1. CsBaI3 (Pnma): PBE0@PBE calculated VBM–CBM gap 5.43 eV
2. ScGe2SbS5, two-dimensional crystal, strained +1% along both in-plane axes: MACE-MPA-0 (machine-learned potential) E_strained − E_unstrained 1.244 meV/atom, average in-plane stress (tensile positive) 1.386 N/m
3. MgZn2-type Al2Hf: MACE-MPA-0 (machine-learned potential) mean atomic volume 17.4 Å³ per atom
4. stishovite (SiO2), uniaxially strained by +1.5% along [100]: DFT-PBEsol (remark: without LO-TO splitting) top zone-centre optical mode 916 cm^-1 [measured: unstrained SiO2 (P42/mnm): highest zone-centre phonon = 966.2 cm⁻¹ (Raman)]
5. tetragonal InAg (P4/mmm), +1% isotropic strain within the (100) plane: DFT-PBEsol lowest optical-branch frequency at the BZ center (negative for an imaginary mode) 74.47 cm^-1
6. zinc-blende ZnS (F-43m): DFT-PBEsol VRH Poisson's ratio 0.309, aggregate compressional wave velocity VP 5.460 km s⁻¹, transverse sound velocity vt of the polycrystalline aggregate 2.870 km s⁻¹, ΘD (elastic) 356.7 K [measured: Poisson's ratio = 0.29 (sphalerite, CVD material), longitudinal speed of sound = 5.38 km/s (sphalerite, isotropic polycrystalline average), transverse speed of sound = 2.776 km/s (295 K, Voigt-Reuss-Hill average of measured elastic constants), Debye temperature = 315 K (cubic, 300 K)]
7. monoclinic WTa3Hf2C6 (Cm): optB88-vdW (remark: doubtful: it includes the strain energy of another functional's geometry) E_f -0.73 eV atom⁻¹
8. Sn3SiS2Se6 (P-3m1): PET-OMAD-S+D3(BJ) (machine-learned potential) Voigt–Reuss–Hill shear modulus 23.11 GPa, VRH Young's modulus 59.31 GPa, elastic stiffness c11 116.9 GPa, elastic stiffness c12 39.75 GPa, elastic stiffness c13 28.98 GPa, elastic stiffness c33 41.29 GPa
9. ZrSi2O6 (C222): DFT (LDA) (remark: doubtful) mh* (harmonic average over directions) 1.867 m_0
10. rhombohedral Ni3FeAg2O8 (R-3m): MACE-MPA-0 (machine-learned potential) elastic stiffness c44 26.66 GPa
11. cubic RuHfBa2O6 (Fm-3m), uniaxial ε_[001] = +1.5%, ε⊥ = 0: DFT-r2SCAN nearest-neighbor distance averaged over all atoms 2.198 Å, smallest first-neighbour distance of hafnium 2.070 Å, distance from Hf to its farthest first-shell neighbor 2.098 Å
12. In2GaAlN4 (P3m1), +1% biaxial strain in the (0001) plane, other dimensions held: DFT-PBE mh* (harmonic average over directions) 0.281 m_0
13. orthorhombic HfO2 (Pbcn): optB88-vdW (remark: doubtful) mh* (harmonic average over directions) 3.263 m_0
14. Hg2STe (P3m1), +2% uniaxial strain along [0001]: PET-OMat-S (machine-learned potential) (remark: without LO-TO splitting) top zone-centre optical mode 216 cm^-1
15. δ-WN (P-6m2), +1% isotropic strain within the (0001) plane: DFT-PBEsol density of states N(E) averaged over approximately EF ± 0.2 eV 0.492 states/eV per atom, ⟨vF⟩ 7.258 10⁵ m/s, E_strained − E_unstrained 4.294 meV/atom, half-trace of the in-plane stress tensor (compression negative) 6.651 GPa
16. rhombohedral GaMg4Sb (R-3m): DFT-r2SCAN (remark: doubtful) density of states N(E) averaged over approximately EF ± 0.2 eV 0.140 states/eV per atom
17. BaCa2F6 (P-3m1), +0.8% biaxial strain in the (0001) plane: DFT-PBEsol lattice constant a 4.075 Å, cell length c 19.47 Å, calculated density 3.932 g/cm3, nearest-neighbor distance averaged over all atoms 2.368 Å, smallest first-neighbour distance of fluorine 2.274 Å, distance from F to its farthest first-shell neighbor 3.166 Å
18. rutile SnO2 (P42/mnm), (001)-plane biaxial strain: +3%, cell clamped out of plane: MACE-MPA-0 (machine-learned potential) (remark: without LO-TO splitting) top zone-centre optical mode 642 cm^-1 [measured: unstrained SnO2 (rutile, P42/mnm): highest zone-centre phonon = 782 cm⁻¹ (single crystal, B2g, Raman active)]
19. tetragonal VF2Cl (P4/mmm), +0.5% isotropic strain within the (110) plane: DFT-PBE lattice constant a 3.890 Å, cell length c 4.800 Å, calculated density 2.843 g/cm3, nearest-neighbor distance averaged over all atoms 2.059 Å, smallest first-neighbour distance of chlorine 2.400 Å, distance from Cl to its farthest first-shell neighbor 2.400 Å
20. Sc2Se2Te, two-dimensional crystal, strained -1.5% along both in-plane axes: HSE03 (remark: doubtful) E_vac − E_CBM 4.75 eV
21. Sr2AgInO4 (P4/mmm): MACE-MPA-0 (machine-learned potential) E_f -1.91 eV atom⁻¹
22. cubic Cr2FeSe4 (Fd-3m): DFT-HSE06 (remark: doubtful: the cell's symmetry or starting geometry may have kept it from a lower structure) calculated VBM–CBM gap 0.00 eV
23. tetragonal Nb2Ta2CN3 (I4/mmm): PET-OMAD-S (machine-learned potential) E_f -1.05 eV atom⁻¹
24. zinc-blende GaAs, -1% isotropic strain within the (110) plane: Tersoff (force field) lowest optical-branch frequency at the BZ center (negative for an imaginary mode) 353.2 cm^-1